First-principles data

compound & space group & case & method & remark & net magnetic moment [μB per atom] & measured \\
\hline
Mn$_2$Rh$_2$BiSb & P$\bar{4}$m2 & - & r2SCAN+rVV10 & - & 1.25 & - \\
Na$_2$ScMnSe$_4$ & P2/m & - & r2SCAN+rVV10 & - & 0.50 & - \\
ScTiIn & Cmcm & - & GGA-PBEsol & - & 0.58 & - \\
La$_2$CoNiO$_6$ & R$\bar{3}$ & - & v2-sregTM & - & 0.30 & - \\
Heusler Co$_2$MnGa & - & -2% (111) biaxial strain & r2SCAN meta-GGA & - & 1.07 & unstrained Co2MnGa (L21 full Heusler (Cu2MnAl type), Fm-3m): saturation moment per atom 1.012 μB (magnetometry) \\
HfNi$_2$Ga & Fm$\bar{3}$m & in the unit cell of TiNi$_2$Ga & WC & - & 0.00 & - \\
Nb$_2$Mn & I4/mcm & - & r2SCAN+SOC & - & 0.48 & - \\
HfCo$_4$Pt & F$\bar{4}$3m & - & LAK & - & 1.23 & - \\
PdNi$_2$Al & P4/mmm & at a pressure of 5 GPa & revTPSS & - & 0.18 & - \\
HgMn$_3$S$_2$Te$_2$ & Cm & - & GGA-PBEsol & - & 0.00 & - \\
L10 MnPd & P4/mmm & -2.25% uniaxial strain along [110] & r2SCAN meta-GGA & - & 0.00 & - \\
Co$_4$Rh & I4/m & +2% equibiaxial strain in (001), other strain components zero & WC & - & 1.55 & - \\
RuPtO$_4$ & Cmmm & - & r2SCAN+SOC & - & 0.19 & - \\
Ti4MoCu3 & P4/mmm & - & HSE06 hybrid DFT & - & 0.30 & - \\
Cs$_2$VMnF$_6$ & Fm$\bar{3}$m & in the unit cell of Rb$_2$VMnF$_6$ & r2SCAN meta-GGA & - & 0.20 & - \\
Ni$_2$ZrTiO$_6$ & R3 & - & PBEsol+SOC & - & 0.40 & - \\
CaCoS$_2$O$_8$ & C2/m & - & PBEsol+SOC & - & 0.25 & - \\
Mn3AuN & P-4m2 & - & HSE06 hybrid DFT & - & 0.00 & - \\
NbCo$_2$Zn & Fm$\bar{3}$m & -1.2% (001) biaxial strain & optB88-vdW & - & 0.21 & - \\
TiZrVSe$_6$ & R3 & - & HSE06 hybrid DFT & - & 0.14 & - \\
epsilon-Mn$_4$N & - & uniaxial [001] strain of +1% & r2SCAN+rVV10 & - & 2.81 & unstrained Mn4N (Pm-3m): saturation moment per atom 0.24 μB (0 K, magnetization) \\
MnTiF$_6$ & Fm$\bar{3}$m & - & r2SCAN+SOC & - & 0.62 & - \\
CaMnCl6 & C2 & - & rVV10 & - & 0.38 & - \\
Sc5Co4Pt & P4/mmm & - & r2SCAN meta-GGA & - & 0.13 & - \\
V$_4$Cr$_2$N$_3$ & C2 & in the unit cell of Nb$_2$V$_4$N$_3$ & GGA-PBEsol & - & 0.16 & - \\
LiGdPtGe2 & I-4m2 & - & r2SCAN+SOC & - & 1.42 & - \\
RuAlCl6 & R-3m & - & DFT-LDA & not the ground state & 0.00 & - \\
Ti$_3$Cu$_2$Zn & P4/mmm & in the unit cell of Sc$_3$Cu$_2$Zn & AM05 & - & 0.32 & - \\
NbW$_4$TiC$_6$ & P$\bar{6}$m2 & - & r2SCAN meta-GGA & - & 0.04 & - \\
ZrCoPtZn & F$\bar{4}$3m & - & DFT-LDA & - & 0.18 & - \\
RhMn & Pm$\bar{3}$m & in the unit cell of RhGa & r2SCAN meta-GGA & - & 2.06 & - \\
BaMn$_2$PbGe & Cmcm & - & GGA-PBEsol & not the ground state & 1.31 & - \\